GW (G0W0@PBE) run on rutile-type silica finished: calculated minimum direct energy gap = 7.778 eV; vs lab value: optical gap = 8.75 eV (single crystal, 290 K, optical absorption threshold)
DFT (PBE) run on LaAgTi2O6 in P4/mmm, no. 123, (001) biaxial strain, ε = +1.2% finished: cell parameter a = 3.938 Å, c-axis length = 7.825 Å, ρ = 5.999 g cm⁻³, mean NN distance = 2.108 Å, shortest center-to-vertex distance in the Ag coordination polyhedron = 2.785 Å, longest Ag bond length in the first coordination shell = 2.893 Å
DFT (PBE) run on 3R-copper indium oxide finished: calculated bandgap = 0.3 eV
DFT (r2SCAN) run on InBBi2 in R3m finished: N(E) within ~0.2 eV of EF = 0.497 states/eV per atom, mean Fermi speed = 6.619 10⁵ m/s
GW (G0W0@PBE) run on HfZrGe2O8 in C2/m, no. 12, uniaxial [010] strain of +1.5% finished: calculated bandgap = 2.9 eV
PET-OMat-S (machine-learned potential) run on YNbO4 (yttrium niobate) in P21/c, no. 14 (remark: without LO-TO splitting) finished: highest Γ-point phonon frequency = 782 cm^-1; vs lab value: YNbO4 (M fergusonite (monoclinic), C2/c): highest zone-centre phonon = 832 cm⁻¹ (Raman-active modes only, Raman spectroscopy)
vdW-DF-C09 run on SnGeN2 in Ima2, -1.5% biaxial strain in the (001) plane finished: cell volume per atom = 14 Å³/atom
PBE+D3(BJ) run on Si5C3 in R3m, at 3 GPa finished: cell volume per atom = 11 Å³/atom
DFT (PBEsol) run on ScInN2 in P4/mmm, no. 123 (remark: doubtful) finished: total (electronic + ionic) dielectric constant = 63
DFT (PBEsol) run on westerveldite (iron arsenide), (001) biaxial strain, ε = +1.5% finished: cell volume per atom = 13 Å³/atom; vs lab value: unstrained FeAs (Pnma): volume = 13.82 Å³/atom (diffraction)
DFT (PBEsol) run on PdNiGe2 in Pmn21, no. 31, uniaxial [010] strain of +1.2% finished: longest Ge bond length in the first coordination shell = 2.893 Å, average transverse strain = -0.475 %
DFT (PBE) run on ZnPb2 in I4/mcm, no. 140, lattice parameters set to ZnIn2 values finished: calculated bandgap = 0.0 eV
DFT (LDA) run on Bi2AsSb3Se4Te5, sheet, +2.4% uniaxial strain along a shortest lattice vector, other dimensions held finished: mean NN distance = 2.876 Å, thickness excluding van der Waals radii = 6.998 Å, shortest center-to-vertex distance in the Se coordination polyhedron = 2.755 Å, longest Se bond length in the first coordination shell = 3.058 Å
DFT (PBEsol) run on InGa3P4 in R3m, no. 160, (0001) biaxial strain, ε = -3% finished: cell volume per atom = 20 Å³/atom
DFT (LDA) run on WMoS4, sheet, +0.75% biaxial strain in its plane (remark: without LO-TO splitting) finished: highest Γ-point phonon frequency = 461 cm^-1
PBE0@PBE run on Al8P5As3 in Pm, no. 6 finished: calculated bandgap = 3.0 eV
HSE06@PBE run on SnMoO5 in P21/m, +1.6% biaxial strain in the (001) plane finished: calculated minimum direct energy gap = 4.501 eV
DFT (LDA) run on Bi2RuAlO6 in Fm-3m, no. 225, under 4 GPa finished: calculated bandgap = 0.0 eV
DFT (PBEsol) run on Y2PbSnO6 in R-3, no. 148 finished: E_form = -2.5 eV per atom
SevenNet-0 (machine-learned potential) run on In3ScO6 in R3, no. 146 finished: lowest zone-centre optic mode frequency (negative when imaginary) = 122.1 cm^-1
r2SCAN+D3(BJ) run on SnGeSe4 in P-3m1, no. 164, uniaxial [0001] strain of +1.2% finished: cell volume per atom = 25 Å³/atom
RPBE run on Ti2CuZnSi4 in P-4m2, no. 115 finished: N(E) within ~0.2 eV of EF = 0.201 states/eV per atom
MACE-MPA-0 (machine-learned potential) run on Lu2SSe2 in P-6m2, no. 187 finished: C44 = 11.36 GPa, Poisson's ratio from the Hill-averaged bulk and shear moduli = 0.347, polycrystalline longitudinal sound velocity = 3.738 km s⁻¹, transverse elastic wave velocity in the polycrystal = 1.808 km s⁻¹, elastic Debye temperature θD = 198.1 K
PET-OMat-S (machine-learned potential) run on Heusler TiCo2Sn in Fm-3m finished: lowest zone-centre optic mode frequency (negative when imaginary) = 192.8 cm^-1